Simulation summary

compound; space group; case; functional; remark; result; lab value
trigonal InMnVF6; P312; neutral vanadium interstitial, calculated in a cell of 27 atoms; r²SCAN+rVV10; -; "net spin magnetic moment per cell 26 μB; largest single-site spin moment (m_max) 4.362 μB"; -
HgZnS2; Pmc21; (010) surface, 13.8 Å film; HSE; -; "mean nearest-neighbour distance 2.389 Å; separation of the film's two opposite outermost atomic planes 11.76 Å; shortest interatomic contact 2.355 Å"; -
monoclinic ordered Na0.25Li0.75RuO2; C2/m; -; MACE-MPA-0 (machine-learned potential); -; "shear sound speed (polycrystalline) 3.242 km/s; Debye temperature ΘD from the average sound velocity 508.2 K"; -
Zr4Zn6Al3Sn3; Fmmm; -; SCAN; -; density of states within about 0.4 eV of the Fermi energy 0.282 states/eV per atom; -
monoclinic FrAgSnCl4F2; C2; -; GGA-PBEsol; doubtful: the cell and its end members may not have kept one structure; energy relative to the composition-weighted average of FrAgSnF6 and FrAgSnCl6 in their P312 forms -23.91 meV/atom; -
CuNi2GeO6; R3; -; r²SCAN; -; "density of states within about 0.4 eV of the Fermi energy 0.307 states/eV per atom; DOS spin polarization near EF -96.10 %; largest single-site spin moment (m_max) 1.614 μB"; -
orthorhombic PtZn3(100) surface; Pmmn; slab thickness = 6.5 Å; optB88-vdW; doubtful: it includes the strain energy of another functional's geometry; surface energy γ 1.29 J/m2; -
tetragonal CaYSe2; P4/mmm; substitutional sulfur impurity at the selenium site (S_{Se}) (next to 4 Ca and 2 Y), 12.5% S doping; r²SCAN; -; "lattice parameter a 4.098 Å; lattice parameter c 5.789 Å; average bond length at the dopant site (6 nearest neighbors) 2.850 Å; relative change in mean atomic volume -1.423 %"; -
trigonal ordered Ga0.5Al0.5Se0.875S0.125; P3m1; -; r²SCAN0; -; "calculated widest DOS gap near the Fermi level EF 2.613 eV; calculated gap between the highest occupied and lowest unoccupied levels 2.613 eV"; -
trigonal ZrSnPtS6; P3m1; substitutional antimony impurity at the sulfur site (Sb_{S}) (site 2 of 6), site fraction 1/24; DD-RSH-CAM; doubtful; net spin magnetic moment per cell 1 μB; -
rhombohedral YScCSe(11-20) surface; R3m; slab thickness = 8.9 Å; HISS; -; calculated band gap 1.50 eV; -
tetragonal ordered Zr0.5Ti0.5CuSi2; P4mm; neutral antisite silicon on the copper sublattice (Si_{Cu}), relative to the pure elements, supercell of 32 atoms; GGA-PBEsol; -; defect formation energy -0.24 eV; -
rhombohedral YTi6Sn4(10-11) surface; R-3m; slab thickness = 9.6 Å; r²SCAN; -; "mean nearest-neighbour distance 2.803 Å; separation of the film's two opposite outermost atomic planes 8.033 Å; shortest interatomic contact 2.745 Å"; -
hexagonal SrAu4Zn6; P-6m2; substitutional cadmium impurity at the gold site (Cd_{Au}) (9-fold site), 8.33% Cd doping; HSE; -; density of states within about 0.4 eV of the Fermi energy 0.329 states/eV per atom; -
tetragonal ordered Ga0.5Al0.5Sb(110) surface; I-42d; slab thickness = 17.4 Å; HSE; -; conduction band minimum below the vacuum level 3.87 eV; -
hexagonal CaTa4O11; P6_322; substitutional zirconium impurity at the tantalum site (Zr_{Ta}) (site 2 of 2), site fraction 1/8; MS-PBEl; -; "calculated widest DOS gap near the Fermi level EF 2.653 eV; calculated gap between the highest occupied and lowest unoccupied levels 0.944 eV"; undoped CaTa4O11 (P6322): band gap = 4.4 eV (powder)
orthorhombic Rh3Pb; Fmmm; -; HSE; -; bulk modulus B 212 GPa; -
tetragonal HfTiNbMn3; I4/mmm; -; AM05; -; "density of states within about 0.4 eV of the Fermi energy 0.944 states/eV per atom; DOS spin polarization near EF -31.42 %; largest single-site spin moment (m_max) 1.536 μB"; -
3R beta-CuCNS; -; substitutional selenium impurity at the carbon site (Se_{C}), 12.5% Se doping; CAM-B3LYP; -; calculated gap between the highest occupied and lowest unoccupied levels 3.945 eV; -
MgScZr; -; (100) thin film, ~8 Å thick, outermost Mg replaced by Cd; r²SCAN; -; density of states within about 0.2 eV of the Fermi energy 0.892 states/eV per atom; -
triclinic Cu2ZrSSeTe; P-1; neutral antisite selenium on the copper sublattice (Se_{Cu}) (next to 1 Cu, 2 S, 2 Se and 2 Zr), calculated in a cell of 24 atoms; r²SCANh; -; "calculated widest DOS gap near the Fermi level EF 0.877 eV; calculated gap between the highest occupied and lowest unoccupied levels 0.000 eV"; -
tetragonal Li2BaSiTe4; I-42m; -; SOGGA; -; average electron effective mass 0.33 m₀; -
ZrPtSSe3; -; substitutional yttrium impurity at the zirconium site (Y_{Zr}) in a sheet, site fraction 1/6; HSE; doubtful: it includes the strain energy of another functional's geometry; substitution energy 0.54 eV; -
monoclinic Ag2CdSiSeTe3; Cm; -; r²SCAN+D3(BJ); -; calculated lowest direct band-gap energy E_dir 0.651 eV; -
tetragonal TiTaC2; I4_1/amd; substitutional silicon impurity at the carbon site (Si_{C}), site fraction 1/16; HSE; -; density of states within about 0.4 eV of the Fermi energy 0.232 states/eV per atom; -
monoclinic Ba3In2Bi3Sb; Cm; -; GGA-PBEsol; -; V/N 36.7 Å3/atom; -
tetragonal Cs2TlTiBr6; I4/mmm; substitutional selenium impurity at the bromine site (Se_{Br}), site fraction 1/18; PBE0; -; "calculated gap between the highest occupied and lowest unoccupied levels 3.087 eV; net spin magnetic moment per cell 2 μB; largest single-site spin moment (m_max) 0.911 μB"; -
monoclinic Hf3Zr2N4; C2/m; -; vdW-DF-C09; -; density of states within about 0.2 eV of the Fermi energy 0.370 states/eV per atom; -
TiCu2; Cmcm; (010) surface, 6.8 Å film; HSE; doubtful: it includes the strain energy of another functional's geometry; surface energy γ 1.84 J/m2; -
trigonal ordered Ta1.5Nb1.5WC2; P3m1; substitutional phosphorus impurity at the carbon site (P_{C}) (next to 3 Nb and 3 W), site fraction 1/16; r²SCAN+SOC; doubtful: it includes the strain energy of another functional's geometry; substitution energy 1.87 eV; -
Ti2NiAl; I4/mmm; (100) surface, 4.1 Å film; LDA; -; work function φ 4.09 eV; -
In3Al3B2N8; Cmm2; -; LDA; -; "calculated widest DOS gap near the Fermi level EF 1.333 eV; calculated gap between the highest occupied and lowest unoccupied levels 1.333 eV"; -